Simulation summary

[DFT-r2SCAN] Ta2Mn3Co [R-3m]: incompressibility = 186 GPa
[DFT-r2SCAN] Lu [R-3m]: incompressibility = 47 GPa; vs observed: Lu (P63/mmc): bulk modulus 47.4 GPa (298 K)
[DFT-r2SCAN] Sc3Rh2Pd [P4/mmm]: incompressibility = 139 GPa
[r2SCAN+rVV10] C24H30Ho2O18P6 [P-1]: incompressibility = 19 GPa
[DFT-r2SCAN] CoRu3 [P6_3/mmc]: incompressibility = 289 GPa
[DFT-r2SCAN] VPd6Te [P4/mmm]: incompressibility = 158 GPa
[DFT-r2SCAN] Pb3Ga10GeO20 [C2/m]: incompressibility = 111 GPa
[DFT-r2SCAN] Ba2Sc2O5 [P4/mmm]: incompressibility = 116 GPa
[r2SCAN+U] tetragonal molybdenum dioxide: incompressibility = 245 GPa
[DFT-r2SCAN] VPd3 [P6_3/mmc]: incompressibility = 186 GPa; vs observed: VPd3 (I4/mmm): bulk modulus 180.3 GPa (ultrasonic sound velocities at 10 MHz)
[DFT-r2SCAN] ScTaGe [P4/nmm]: incompressibility = 127 GPa
[DFT-r2SCAN] EuDy2S4 [Pnma]: incompressibility = 61 GPa